Computed values

r2SCAN meta-GGA predicts that SnZnAsP (I212121) (+3.6% uniaxial strain along [100], other dimensions held) has an average electron effective mass of 0.04 m_e.
HSE06 hybrid DFT gives MoNbTe4 (P-3m1) (+1% biaxial strain in the (0001) plane) a DOS within ~0.4 eV of EF of 0.342 states/eV per atom.
MACE-MPA-0 (machine-learned potential) gives In3Rh2 (P-3m1) a shear modulus (VRH average) of 44.26 GPa, a Hill Young's modulus EH of 115.2 GPa, a c11 of 150.7 GPa, a c12 of 68.38 GPa, a c13 of 61.70 GPa and a c33 of 187.0 GPa.
r²SCAN-L gives SrW2Se6 (C2/m) a volume per atom of 27.3 A^3/atom.
HSEsol gives URuB4 (Cmmm) (+3% uniaxial strain along [001], other dimensions held) a calculated Eg of 0.00 eV.
r²SCAN+rVV10 predicts that YbTlF3 (Pm-3m) has a heat of formation of -3.58 eV atom⁻¹.
DFT (PBEsol) predicts that Mn3Co (P4/nmm) (remark: doubtful) has a volume per atom of 10.3 A^3/atom.
N12 gives CaZr2Pt3 (P4/mmm) a heat of formation of -0.89 eV atom⁻¹.
MACE-MPA-0 (machine-learned potential) predicts that ordered BeAl0.5Ga0.5SiAs3 (P1) has a shear modulus (VRH average) of 37.33 GPa, a Hill Young's modulus EH of 95.79 GPa, a VRH Poisson's ratio of 0.283, an aggregate compressional wave velocity VP of 5.469 km/s, a transverse wave speed cT in a polycrystalline solid of 3.009 km/s and an elastic Debye temperature θD of 363.0 K.
DFT (PBEsol) predicts that CoPd7Pt (Imm2) (no spin) has a DOS within ~0.4 eV of EF of 1.909 states/eV per atom.
DFT-LDA predicts that VSnO4 (I41md) (spins up-down-up-down) has a calculated Eg of 0.00 eV.
DFT (PBEsol) predicts that PtBaTeO6 (P312) has an average electron effective mass of 1.23 m_e.
MS0 gives AuPbBi (P3m1) (+1% biaxial strain in the (0001) plane) a volume per atom of 28.5 A^3/atom.
rSCAN predicts that NbRb3Te4 (I-43m) (remark: doubtful: it includes the strain energy of another functional's geometry) has a heat of formation of -0.96 eV atom⁻¹.
DFT (PBEsol) predicts that Pb2AlCo2 (P-3m1) has a volume per atom of 18.9 A^3/atom.
DFT (PBEsol) gives In5N3P2 (R3m) a heat of formation of 0.06 eV atom⁻¹.
PBEsol+DMFT predicts that Pd6CoMn2 (Fmmm) has a maximum long-time d-shell magnetic moment in the paramagnetic phase of 3.976 μB and a largest instantaneous d-shell moment m_inst of 4.068 μB.
BLYP gives NiAg2GeSe4 (I-4) (spins ferromagnetic) a DOS within ~0.4 eV of EF of 0.620 states/eV per atom, a spin polarisation near the Fermi level of -10.80 % and a maximum local spin moment of 0.432 μB.
evGW0@PBEsol gives Ba2BiTaO6 (R-3) (at 2 GPa) a calculated direct gap Eg,dir of 3.683 eV and an optical transition energy (median) of 8.214 eV. When Ba2BiTaO6 (R-3) is measured, the band gap is 3.2 eV (film, 40 nm, optical absorption).
PET-OMat-S (machine-learned potential) predicts that BiLu2O2 (I4/mmm) (at 4 GPa) has a volume per atom of 18.2 A^3/atom.
PET-MAD-S 1.6 (machine-learned potential) predicts that InAl2GaAs2Bi2 (Cm) has a heat of formation of -0.20 eV atom⁻¹.
BLYP predicts that ordered Mg0.25Zn0.75Se (P-4m2) (on the lattice of CdZn3Se4) has a shear modulus (VRH average) of 21.86 GPa, a Hill Young's modulus EH of 56.16 GPa, a c11 of 81.36 GPa, a c12 of 15.29 GPa and a c13 of 33.44 GPa.
r²SCAN+D4 gives C12H10CuN12 (P-1) (+1.5% biaxial strain in the (001) plane) a net magnetic moment μ of 0.03 μB/atom.
SevenNet-0 (machine-learned potential) predicts that SnZn3Co4 (I4/mmm) has a lowest Γ-point phonon frequency excluding acoustic modes (imaginary reported as negative) of 70.80 cm⁻¹.